Computed values

Task: estimate the GGA-PBEsol result for MoCo3 (I4/mmm) (on the lattice of CrCo3).
Answer: computed electronic band gap 0.00 eV

Q: What does r²SCAN give for ZnRhH6 (R-3)?
A: The electronic density of states near the Fermi level (within about 0.2 eV) is 0.107 states/eV per atom.

Q: What does PBE0 give for Ag2InAsS4 (I-4)?
A: The computed E_g^dir is 2.693 eV.

Task: estimate the r²SCAN result for V2GaB (P63/mmc).
Answer: density 6.137 g/cm³, average nearest-neighbor distance 2.225 Å, a 2.967 Å, c-axis lattice parameter 12.95 Å and mean bond length between the B site and its 6 nearest neighbours 2.070 Å

Q: What does SOGGA give for K2PdH6 (Fm-3m)?
A: The ΔH_f is -0.27 eV per atom.

Task: estimate the LMBJ result for β-tridymite SiO2 (P6_3/mmc) (+1.2% shear strain between [1-100] and [0001]).
Answer: computed E_g^dir 9.158 eV
In the lab, unstrained SiO2 (P42/mnm) shows an optical gap of 8.75 eV (single crystal, 290 K, optical absorption threshold).

Task: estimate the MGGAC result for CTe2 (Pa-3) (remark: doubtful: the result may have an error that comes from the set-up or the analysis).
Answer: average electron effective mass 1.93 m_0

Q: What does r²SCAN give for Sc2Cu9Ga (P4/mmm)?
A: The electronic density of states near the Fermi level (within about 0.4 eV) is 0.498 states/eV per atom, the Hill shear modulus is 44.80 GPa, the Young's modulus (Voigt–Reuss–Hill average) is 119.9 GPa, the c11 is 181.8 GPa, the c12 is 75.17 GPa and the c13 is 114.1 GPa.

Q: What does r²SCAN give for HfSnS4 (P-3m1)?
A: The hole effective mass (harmonic mean over directions) is 1.090 m_0.

Q: What does SOGGA give for ScVO3 (Pnma)?
A: The magnetic moment is 0.40 Bohr magnetons per atom.

Q: What does GGA-PBEsol give for BaCoC2O6 (R-3m) (spins alternating (10-10) planes)?
A: The magnetic moment is 0.00 Bohr magnetons per atom.

Task: estimate the GGA-PBEsol result for AgCd2GaSe4 (Pm).
Answer: volume 26.6 Å3/atom